Simulation summary

formula	space group	system	functional	result	measured
CoCuAl	F-43m	-	DFT-PBEsol	elastic stiffness c44 13.61 GPa; orientationally averaged unscreened plasma frequency 4.186 eV; direction-averaged ρλ 10.55 10⁻¹⁶ Ω m²; ν_VRH 0.460; speed of sound (longitudinal, polycrystalline) 5.077 km/s; vt (polycrystal) 1.377 km/s	-
Sr2Ag2AsBi	P-6m2	-	PET-MAD-S 1.6 (machine-learned potential)	elastic stiffness c44 23.81 GPa; ν_VRH 0.249; speed of sound (longitudinal, polycrystalline) 3.461 km/s; vt (polycrystal) 2.000 km/s; elastic Debye temperature θD 218.9 K	-
ScInN2	P-3m1	-	PET-OMAD-S (machine-learned potential)	elastic stiffness c44 102.9 GPa; ν_VRH 0.240; speed of sound (longitudinal, polycrystalline) 7.229 km/s; vt (polycrystal) 4.229 km/s; elastic Debye temperature θD 612.4 K	-
GaAlSb2	R3m	-	DFT-PBE	elastic stiffness c44 26.29 GPa; ν_VRH 0.237; empirically predicted hardness HV 4.448 GPa; speed of sound (longitudinal, polycrystalline) 4.291 km/s; vt (polycrystal) 2.518 km/s; elastic Debye temperature θD 266.3 K	Al0.5Ga0.5Sb (alloy, F-43m): Knoop hardness = 335 kgf/mm² (polycrystal)
Pt4AgCuIn2	P4/mmm	-	MACE-MPA-0 (machine-learned potential)	elastic stiffness c44 62.53 GPa	-
K2ClBr	P4/mmm	keeping the Tl2ClBr lattice	MACE-MPA-0 (machine-learned potential)	elastic stiffness c44 0.69 GPa; ν_VRH 0.323	-
Bi2Pd	I4/mmm	-	DFT-PBEsol	elastic stiffness c44 16.80 GPa; ν_VRH 0.365; speed of sound (longitudinal, polycrystalline) 2.784 km/s; vt (polycrystal) 1.284 km/s; elastic Debye temperature θD 149.1 K	Debye temperature = 136 K (calorimetric, low-temperature specific heat)
NaCaLaI6	P312	-	PET-MAD-S 1.6 (machine-learned potential)	elastic stiffness c44 11.95 GPa	-
RuNi6Al	P4/mmm	-	SevenNet-0 (machine-learned potential)	elastic stiffness c44 103.2 GPa; ν_VRH 0.350; speed of sound (longitudinal, polycrystalline) 6.007 km/s; vt (polycrystal) 2.887 km/s; elastic Debye temperature θD 429.4 K	-
CoAg2Cu2	R3m	-	EAM (force field)	elastic stiffness c44 32.71 GPa; ν_VRH 0.367; speed of sound (longitudinal, polycrystalline) 4.323 km/s; vt (polycrystal) 1.980 km/s; elastic Debye temperature θD 274.4 K	-
GeSi3C4	P3m1	keeping the PbSi3C4 lattice	PET-OMat-S (machine-learned potential)	elastic stiffness c44 128.0 GPa	-
Mg5S4Te	I-4m2	-	PET-OMat-S (machine-learned potential)	elastic stiffness c44 22.38 GPa; ν_VRH 0.341; speed of sound (longitudinal, polycrystalline) 5.367 km/s; vt (polycrystal) 2.639 km/s; elastic Debye temperature θD 301.4 K	-
CuAl5	R-3c	-	PET-OMat-S (machine-learned potential)	elastic stiffness c44 4.75 GPa	-
AuGaSeTe	R3m	-	SevenNet-0 (machine-learned potential)	elastic stiffness c44 5.44 GPa; ν_VRH 0.408; speed of sound (longitudinal, polycrystalline) 2.862 km/s; vt (polycrystal) 1.130 km/s; elastic Debye temperature θD 124.5 K	-
CdHgTe2	R3m	-	PET-OMat-S (machine-learned potential)	elastic stiffness c44 11.65 GPa; ν_VRH 0.321; speed of sound (longitudinal, polycrystalline) 2.823 km/s; vt (polycrystal) 1.448 km/s; elastic Debye temperature θD 145.3 K	-
Al2PSb	R3m	-	PET-OMat-S (machine-learned potential)	elastic stiffness c44 27.12 GPa	-